{"formula": "MnGeO3", "sg": "#51", "xc": "r²SCAN+U", "volume [Å^3/atom]": 10.3, "lab value": "MnGeO3 (Pbca): volume 12.07 Å³/atom (diffraction)"}